First-principles data

Experimentally, GeS2 (Fdd2) has a volume of 24.82 Å³/atom (diffraction).
Q: What does r2SCAN+rVV10 give for low-temperature germanium disulfide (space group No. 43)?
A: The volume per atom is 25.3 Å^3/atom.

Task: estimate the r2SCAN with HSE06 band edges result for N on S's site in K3VO3S (space group P21/m).
Answer: (+1/0) defect level above the top of the valence band 0.74 eV, (+1/0) defect level below the bottom of the conduction band 3.59 eV, (0/-1) defect level above the top of the valence band 2.21 eV and (0/-1) defect level below the bottom of the conduction band 2.12 eV

Q: What does r2SCAN with HSE06 band edges give for N on S's site in AgZn2AlS4 (space group I-42m) (remark: further charges may be stable)?
A: The FWHM at 300 K of the luminescence from electron capture by a centre of charge 0 is 0.33 eV.

Task: estimate the r2SCAN+rVV10 with HSE06 band edges result for a vacancy on the Cu sublattice in ZnCu2GeTe3S (space group No. 8) (Δμ at the growth limit of lowest defect ΔHf).
Answer: ΔEf(q = 0) with the Fermi energy at the VBM 0.29 eV and ΔEf(q = -1) with the Fermi energy at the VBM 0.33 eV